First-principles data

## Ta4Au (I4/m), +1% biaxial strain in the (110) plane
HSE06 hybrid DFT results
V/N: 18.1 Å3/atom

## ordered InP0.8As0.2 (#82)
DFT (PBEsol) results
remark: without LO-TO splitting
highest-frequency Γ mode without LO–TO splitting: 333 cm⁻¹

## CaGa2Sb2O7 (#155)
r2SCAN+rVV10 results
computed minimum direct energy gap: 3.651 eV

## CsAlC2O6 (R-3)
DFT (PBEsol) results
V/N: 13.0 Å3/atom

## ordered ZnSe0.5Te0.5 (#156)
MACE-MPA-0 (machine-learned potential) results
bulk modulus B0: 48 GPa

## Ta3W2V (#123)
PET-OMat-S (machine-learned potential) results
remark: without LO-TO splitting
highest-frequency Γ mode without LO–TO splitting: 223 cm⁻¹

## VFeRhPt (#47), uniaxial strain ε = +1% along [001]
r2SCAN meta-GGA results
remark: doubtful
minimum optical phonon frequency ω_min at the Γ point (imaginary modes negative): 114.5 cm⁻¹

## Cd4S3Te (Cm), -1.5% uniaxial strain along [100]
PET-OMAD-S (machine-learned potential) results
minimum optical phonon frequency ω_min at the Γ point (imaginary modes negative): 14.99 cm⁻¹

## Zr3Pd4BiAs3 (I222)
DFT (PBEsol) results
computed bandgap: 0.57 eV

## Sr3CuAg2As3 (#155), at 6 GPa
r2SCAN meta-GGA results
ΔV/V: -8.506 %

## ordered Cs0.25K0.75H (#139), at 3 GPa
DFT (PBEsol) results
static relative permittivity: 9.6

## In5AlSb4As2 (#156)
DFT (PBEsol) results
V/N: 31.5 Å3/atom

## CuHg2AlS4 (#121)
MACE-MPA-0 (machine-learned potential) results
V/N: 22.8 Å3/atom

## AgNi2VS4 (#111)
OFR2 results
computed bandgap: 0.00 eV

## B2NP (#122), uniaxial strain ε = -1% along [100]
HSE06 hybrid DFT results
computed bandgap: 3.24 eV

## ordered AgAlS0.5Te0.5Se (#5), biaxial ε∥ = +0.5%, (001) plane
DFT (PBEsol) results
elastic strain energy: 0.278 meV/atom
average in-plane stress (tensile positive): 0.364 GPa

## ordered In0.5Ga0.5P0.5As0.5 (#160)
PET-MAD-S 1.6 (machine-learned potential) results
remark: without LO-TO splitting
highest-frequency Γ mode without LO–TO splitting: 360 cm⁻¹

## LaInGe (#156)
BLYP results
computed bandgap: 0.00 eV

## La3CuAl3Si2 (#189)
r2SCAN meta-GGA results
electronic density of states near the Fermi level (within about 0.2 eV): 0.505 states/eV per atom

## Ti2PtS4Se2 (P3m1), on the lattice of Hf2PtS4Se2
vdW-DF3-opt1 results
remark: doubtful: the gap is so narrow that the bands may be crossed or inverted
computed minimum direct energy gap: 0.073 eV

## Cu2HgGeSe2Te2 (#42), biaxial ε∥ = -0.8%, (010) plane
r2SCAN meta-GGA results
minimum optical phonon frequency ω_min at the Γ point (imaginary modes negative): 29.06 cm⁻¹

## In2B3N2Sb3 (#44)
r2SCAN meta-GGA results
remark: doubtful
electronic density of states near the Fermi level (within about 0.2 eV): 0.268 states/eV per atom

## TaTi4Al5 (#123)
HSE06 hybrid DFT results
remark: doubtful: it includes the strain energy of another functional's geometry
ΔEf: -0.42 eV atom⁻¹

## LaInF6 (#225), biaxial ε∥ = +2%, (001) plane
HSE06 hybrid DFT results
minimum optical phonon frequency ω_min at the Γ point (imaginary modes negative): 57.13 cm⁻¹

## TiO2 (#160), in the MoO2 lattice
rVV10 results
remark: without LO-TO splitting
highest-frequency Γ mode without LO–TO splitting: 719 cm⁻¹
measured: unstrained TiO2 (rutile, P42/mnm): highest zone-centre phonon = 826 cm⁻¹ (Raman-active B2g mode)

## WC-type RuB, biaxial ε∥ = +2%, (10-10) plane
optB88-vdW results
minimum optical phonon frequency ω_min at the Γ point (imaginary modes negative): 466.6 cm⁻¹

## LaF2Cl (#166)
HSE06+D3 results
computed bandgap: 7.32 eV

## Zr3Pt2LiZn3 (#189)
PET-OMAD-S (machine-learned potential) results
bulk modulus B0: 116 GPa

## ScZn3GaO6 (#160)
r2SCAN+D3(BJ) results
hole effective mass (harmonic mean over directions): 1.159 m_e

## ordered La3PSe0.5S1.5 (#5)
DFT (PBEsol) results
ΔEf: -2.03 eV atom⁻¹

## ZrSn2S2Se4 (#156)
r2SCAN meta-GGA results
conduction-band effective mass: 0.49 m_e

## fct CoPt, uniaxial strain ε = -2% along [001]
LDA+SOC results
net magnetization: 1.04 Bohr magnetons per atom
measured: unstrained CoPt (P4/mmm): net moment = 1.2 μB/atom